{"compound": "Si2N2O", "space_group": "Cmc21, #36", "measured": "volume 11.76 Å³/atom (diffraction)", "method": "DFT (r2SCAN)", "atomic volume [Å^3/atom]": 11.9}
{"compound": "CoNiP2", "space_group": "P4/mmm, #123", "method": "MACE-MPA-0 (machine-learned potential)", "atomic volume [Å^3/atom]": 11.4}
{"compound": "Zr2HfTiO8", "space_group": "P1", "system": "+1% biaxial strain in the (100) plane", "method": "TPSS", "atomic volume [Å^3/atom]": 11.5}
{"compound": "LaLuO3", "space_group": "P3m1", "system": "-0.8% uniaxial strain along [0001]", "method": "DFT (PBE)", "atomic volume [Å^3/atom]": 14.6}
{"compound": "Ge4SeTe3", "space_group": "C2/m", "method": "DFT (LDA)", "atomic volume [Å^3/atom]": 24.6}
{"compound": "β-quartz SiO2", "system": "+1% biaxial strain parallel to (0001)", "measured": "unstrained SiO2 (P6222): volume 13.23 Å³/atom (diffraction)", "method": "PET-MAD-S 1.6 (machine-learned potential)", "atomic volume [Å^3/atom]": 13.8}
{"compound": "VNbO4", "space_group": "Pc", "method": "DFT (PBEsol)", "atomic volume [Å^3/atom]": 10.8}
{"compound": "Cs2WF4Cl2", "space_group": "P4/mmm, #123", "method": "DFT (PBE)", "atomic volume [Å^3/atom]": 24.2}
{"compound": "GaInSb2", "space_group": "P3m1", "system": "+2% biaxial strain in the (0001) plane", "method": "PET-OMat-S (machine-learned potential)", "atomic volume [Å^3/atom]": 34.4}
{"compound": "ZrNb2TaSi8", "space_group": "C222, #21", "system": "+2.4% biaxial strain parallel to (001)", "method": "DFT (r2SCAN)", "atomic volume [Å^3/atom]": 15.6}
{"compound": "Ba2ZrPbO6", "space_group": "P4/mmm", "system": "-1.5% biaxial strain in the (001) plane", "method": "PET-OMAD-S+D3(BJ) (machine-learned potential)", "atomic volume [Å^3/atom]": 14.6}
{"compound": "AgNiCuAl", "space_group": "P4mm", "method": "MACE-MPA-0 (machine-learned potential)", "atomic volume [Å^3/atom]": 13.6}